[DFT-HSE06] BaIn2 [#74], +1.5% (001) biaxial strain, out-of-plane dimension fixed: frequency of the lowest Γ-point optical mode (negative values denote imaginary frequencies) = 59.78 1/cm
[DFT-r2SCAN] Sr2Sc2O5 [#12], pressurized to 5 GPa (remark: without LO-TO splitting): maximum zone-center phonon frequency (no LO-TO splitting) = 601 1/cm
[DFT-PBEsol] MgScZr2N [#123], in the MgScTi2N lattice: electronic density of states near the Fermi level (within about 0.2 eV) = 0.460 states/eV per atom, free-carrier plasma energy averaged over all directions = 4.480 eV, bare in-plane plasma frequency ωp,ab = 4.315 eV, c-axis Drude plasma frequency = 4.794 eV, directionally averaged resistivity–mean free path product = 12.69 10⁻¹⁶ Ω m², in-plane ρλ product = 13.85 10⁻¹⁶ Ω m²
[vdW-DF2] CoIr7 [#225]: magnetic moment per atom = 0.30 μB/atom
[DFT-r2SCAN] GaAlAsSb [#25], -2.4% (001) biaxial strain: strain energy Es = 10.10 meV per atom, half-trace of the in-plane stress tensor (compression negative) = -2.681 GPa
[DFT-r2SCAN] Mg2Sc2Ni [#139], +2% (001) biaxial strain, out-of-plane dimension fixed: average nearest-neighbor distance = 2.908 Å, minimum first-shell coordination distance d_min of Ni = 2.752 Å, longest Ni bond length in the first coordination shell = 2.752 Å
[DFT-PBEsol] SnGe5 [#156]: electronic density of states near the Fermi level (within about 0.2 eV) = 0.057 states/eV per atom
[BEEF-vdW] TiNiCo5 [#123]: magnetic moment per atom = 1.08 μB/atom
[AK13] MgHgS2 [R-3m]: one-third of the trace of the high-frequency dielectric tensor = 4.559, directionally averaged long-wavelength refractive index = 2.135
[SevenNet-0 (machine-learned potential)] Ga4AlP2Sb3 [#160]: C44 = 13.17 GPa, Poisson's ratio (Hill) = 0.342, empirically estimated Vickers hardness = 2.568 GPa, speed of sound (longitudinal, polycrystalline) = 3.875 km s⁻¹, transverse wave speed cT in a polycrystalline solid = 1.897 km s⁻¹, elastic Debye temperature θD = 214.8 K
[r2SCAN+rVV10] MnFe2Co3 [#123], +2.4% (110) biaxial strain: magnetic moment per atom = 2.34 μB/atom
[BLYP] Mg2ZrCu [I4/mmm]: electronic density of states near the Fermi level (within about 0.2 eV) = 0.533 states/eV per atom
[HISS] Ta4Nb5 [P-3m1], on the lattice of Ta4W5: calculated bandgap = 0.00 eV
[DFT-HSE06] Hg5SSe4 [#160]: volume = 28.8 Å³/atom
[r2SCANh+SOC] hexagonal CdTe: calculated min. direct gap = 1.456 eV [experiment: CdTe (P63mc): band gap = 1.47 eV (film, UV-Vis absorption)]
[DFT-PBEsol] Tl2AgRhH6 [#164]: conduction-band effective mass = 0.46 m_e
[SevenNet-l3i5 (machine-learned potential)] ScAgIn2 [#225]: frequency of the lowest Γ-point optical mode (negative values denote imaginary frequencies) = 69.12 1/cm
[HISS] Sc2PdZn [#71]: electronic density of states near the Fermi level (within about 0.4 eV) = 0.461 states/eV per atom
[DFT-PBEsol] weberite-type La3TaO7 [Cmcm], -3% uniaxial strain along [010]: calculated bandgap = 3.30 eV [experiment: unstrained La3TaO7 (orthorhombic weberite, Cmcm): band gap = 4.6 eV]
[DFT-r2SCAN] Pd10ZnIn [C2/m] (remark: without LO-TO splitting): maximum zone-center phonon frequency (no LO-TO splitting) = 218 1/cm
[DFT-r2SCAN] CdAl4As4S [#160], +0.5% (10-10) biaxial strain (remark: without LO-TO splitting): maximum zone-center phonon frequency (no LO-TO splitting) = 452 1/cm
[DFT-r2SCAN] Pb4HgSe2Te3 [#160]: formation enthalpy = -0.45 eV per atom
[DFT-r2SCAN] Ag2BiGaS4 [I-4] (remark: doubtful): conduction-band effective mass = 0.72 m_e
[DFT-r2SCAN] Fr2WOCl5 [I4mm], +2% biaxial strain in the (001) plane (remark: doubtful: the average over energy may be far from the value at the Fermi level itself, and can even change the other way): electronic density of states near the Fermi level (within about 0.2 eV) = 0.543 states/eV per atom
[DFT-r2SCAN] Al4PAs3 [#25], under uniaxial strain of -1.5% in the [001] direction: lattice parameter along the a axis = 3.999 Å, b-axis lattice constant = 7.999 Å, unit-cell parameter c = 5.534 Å, density = 3.412 g/cm^3, average nearest-neighbor distance = 2.413 Å, minimum first-shell coordination distance d_min of As = 2.444 Å
[vdW-DF2] TiWSi [#107]: volume = 15.9 Å³/atom
[DFT (LDA)] Ag3Ga [Pm-3m], +1.6% biaxial strain in the (111) plane, other dimensions held: calculated bandgap = 0.00 eV
[PET-MAD-S 1.6 (machine-learned potential)] Pt2Ni2CuRu3 [#69], +2% (001) biaxial strain, out-of-plane dimension fixed: frequency of the lowest Γ-point optical mode (negative values denote imaginary frequencies) = 36.06 1/cm
[DFT-PBEsol] TiNbIn [#107]: volume = 18.3 Å³/atom
[DFT-r2SCAN] Al5P3BiSb [#160]: frequency of the lowest Γ-point optical mode (negative values denote imaginary frequencies) = 36.04 1/cm
[DFT-PBEsol] NiAs-type MgTe [P63/mmc], +1.5% shear strain between [1-100] and [11-20]: frequency of the lowest Γ-point optical mode (negative values denote imaginary frequencies) = 93.80 1/cm, one-third of the trace of the high-frequency dielectric tensor = 9.043, directionally averaged long-wavelength refractive index = 3.007
[DFT (LDA)] InAl3N4 [#156], +2.4% (0001) biaxial strain, out-of-plane dimension fixed: strain energy Es = 17.45 meV per atom, half-trace of the in-plane stress tensor (compression negative) = 9.856 GPa